the ruthenium oxide RuO₄ in C2/c, no. 15 (P = 6 GPa) was studied in r2SCAN+D3(BJ), where its harmonic average of the effective mass of holes over crystal directions equals 1.544 mₑ.
MoGeSi in I4mm, no. 107 ((001) in-plane biaxial strain of +2.4%) was studied in RPBE (remark: doubtful: the average over energy may be far from the value at the Fermi level itself, and can even change the other way), where its density of states within about 0.2 eV of the Fermi energy equals 0.132 states/eV per atom.
the La-Mn-Ni compound LaMn₂Ni₃ in P6/mmm, no. 191 was studied in PBEsol, where its formation energy equals -0.10 eV/atom.
Within LDA, ordered Sc₀.₅In₀.₅N in R3̄m, no. 166 is found to have a single-crystal elastic constant C13 of 112.1 GPa, a single-crystal elastic constant C33 of 376.5 GPa, a single-crystal elastic constant C44 of 90.05 GPa, a ν_H of 0.266, a v_L (polycrystal) of 7.372 km/s and an aggregate shear-wave velocity V_S of 4.160 km/s.
Within r²SCAN, clausthalite (PbSe) is found to have an average volume per atom of 29.2 Å³ per atom. Experimentally, it has a volume of 28.45 Å³/atom (120 K, diffraction).
2H-SnS₂ in P3̄m1, no. 164 ((0001) in-plane biaxial strain of -0.8%) was studied in PBE+D3(BJ), where its static k value equals 15.0. As measured, unstrained SnS2 (P-3m1) has a static permittivity of 17.8 (in the basal plane).
ordered Ta₀.₅Nb₀.₅B in R3̄m, no. 166 was studied in PBE, where its theoretical band gap equals 0.00 eV.
the titanium niobium nitride Ti₂NbN₃ in C2/m, no. 12 was studied in MACE-MPA-0 (machine-learned potential), where its shear modulus (VRH average) equals 137.2 GPa, its Young's modulus E in the Hill approximation equals 351.6 GPa, its ν_H equals 0.281, its v_L (polycrystal) equals 8.390 km/s, its aggregate shear-wave velocity V_S equals 4.631 km/s and its θ_D^el equals 713.7 K.
Cu₂GeSTe₂ in P3m1, no. 156 was studied in PBEsol, where its formation energy equals -0.05 eV/atom.
Within PBE+D3(BJ), ordered InTe₀.₂₅Se₀.₅S₀.₂₅ in P3m1, no. 156 is found to have a density ρ of 5.406 g/cc, a ⟨d_NN⟩ of 2.672 angstrom, an a-axis length of 4.057 angstrom, a lattice parameter c of 16.74 angstrom and an average nearest-neighbor distance at the 4-coordinate In site of 2.702 angstrom.
Within LAK, ordered In₀.₅Ga₀.₅Sb in P3m1, no. 156 is found to have an average volume per atom of 34.2 Å³ per atom.
Within HSE06@PBE, alpha-quartz SiO2 in P3121 is found to have a theoretical E_g^dir of 7.834 eV. Experiment gives SiO2 (P42/mnm) an optical gap of 8.75 eV (single crystal, 290 K, optical absorption threshold).